Calculated properties

[py-sc-fermi, on DD-RSH-CAM's dopant levels and band edges] inverse spinel zinc orthostannate (space group Imma), put: donor, on: cation, density: saturated, kelvin: 300, level: ddrsh: log₁₀(ne/cm⁻³) at room temperature = 16.4, log₁₀ of the number of donor atoms incorporated in the lattice per cubic centimeter = 20.2, depth of the electron chemical potential below the bottom of the conduction band at room temperature = 0.12 eV
[r2SCAN, with HSE06's ε∞] SrRhTeO6 (space group P312): highest zone-centre phonon wavenumber with the longitudinal-optical (LO) correction = 696 cm-1
[DFT (r2SCAN)] KNi2S2 (space group P-3m1): theoretical density = 4.17 g/cc, decomposition energy ΔEd (compound minus competing phases) = 100 meV per atom, energy of cohesion = 3.89 eV/atom, electronic density of states at the Fermi level N(EF) = 0.76 per eV per atom
[G0W0@r2SCAN (with r2SCAN's spin-orbit coupling added)] ZrSnO4 (space group Cmmm): computed spin-orbit-corrected G0W0 minimum direct gap = 4.45 eV, smallest vertical gap minus band gap by single-shot GW including spin-orbit effects = 0.00 eV
[the study of doping limits (r2SCAN+rVV10, against HSE06's band edges)] Sr3Ga2O6 (space group I4/mmm): n-type doping limit below the CBM = 0.00 eV, p-type doping limit above the VBM = 0.69 eV
[r2SCAN+rVV10] cobalt triphosphide skutterudite: ΔEf = -0.53 eV/atom [experiment: formation enthalpy = -204.7 kJ/mol (298 K, relative to white phosphorus)]
[DFT (r2SCAN)] Y13Mg2 (space group P-1): net spin moment = 0.00 Bohr magnetons per atom
[DD-r2SCANH with spin-orbit coupling] La2HfSe5 (space group Pnma): computed energy band gap = 1.52 eV
[DFT (r2SCAN)] Sc2Pt3Si2 (201) (space group Pbam): surface formation energy = 1.71 J m⁻²
[DFT (r2SCAN)] HfTi2P (space group Cmcm): elongation of the Wulff shape = 1.07, degree of flatness of the equilibrium particle shape = 1.02, percentage of total facet area from the dominant form in the equilibrium morphology = 18.8 %, mean surface energy of the equilibrium morphology = 2.23 J m⁻², formation energy ΔEf for a 5 nm crystallite = -0.656 eV/atom, sphericity (Wulff construction) = 0.97
[DFT (r2SCAN)] Sr3GeO (space group Pnma): atomic volume = 25.8 Å3/atom [experiment: volume = 25.73 Å³/atom (diffraction)]
[DFT (r2SCAN)] Sc4Ni2Hg5 (space group P2/m): bulk modulus B0 = 82 GPa
[hybrid DFT (HSE06)] BiCd2AlO6 (space group P21/c): computed smallest direct band-gap energy Eg,dir = 2.00 eV
[r2SCANh] KGe3As3 (space group Pnma): computed smallest direct band-gap energy Eg,dir = 1.77 eV, computed band gap including spin-orbit coupling = 1.72 eV, theoretical density = 4.25 g/cc, decomposition energy ΔEd (compound minus competing phases) = 21 meV per atom
[r2SCAN+U] Zn7Ni8CrO16 (space group C2/m): net spin moment = 0.00 Bohr magnetons per atom
[HSE06+TS] Nb5Se2 (space group I4/mmm), scheme: MBD-FI, parts: layers: E_exf (HSE06+TS) = 82.5 meV Å⁻²
[DFT (r2SCAN)] Cr2P3 (space group C2/m), without spin polarization: theoretical density = 5.03 g/cc, energy of cohesion = 3.78 eV/atom, electronic density of states at the Fermi level N(EF) = 0.28 per eV per atom
[hybrid DFT (HSE06)] BaCuBr3 (space group Pnma): computed energy band gap = 3.50 eV
[DFT (r2SCAN)] In8Rh(PF6)7F6 (1-10) (space group P1) (remark: perhaps lowered by a distortion): surface formation energy = 0.09 J m⁻²
[r2SCAN+rVV10] Cs2Pb2Te3 (space group C2/c), neutral V_Te: total magnetic moment change ΔM upon vacancy formation = 0.00 μB
[evGW0] Mg2GeSiN4 (space group Pmn21): computed energy band gap = 4.80 eV
[HSE06, as a correction to r2SCAN+rVV10] CuCdGaS3 (010) (space group Cm): ionization potential from the HSE06 hybrid functional = 5.63 eV, depth of the HSE06 conduction band minimum below the vacuum level = 4.17 eV
[r2SCAN+DMFT at 600 K, paramagnetic] 3C-SrIrO3, double counting: following, kelvin: 600: DMFT spectral gap in the paramagnetic state = 0.0 eV [experiment: SrIrO3 (Pnma): band gap = 0 eV (a metal, no gap)]
[DFT (r2SCAN)] Ti4N5 (space group I4/m), interstitial B: relaxation volume Ω_rel of an interstitial boron atom = 2.0 Å^3, change in the cell's net magnetic moment due to a single boron interstitial = 0.00 μB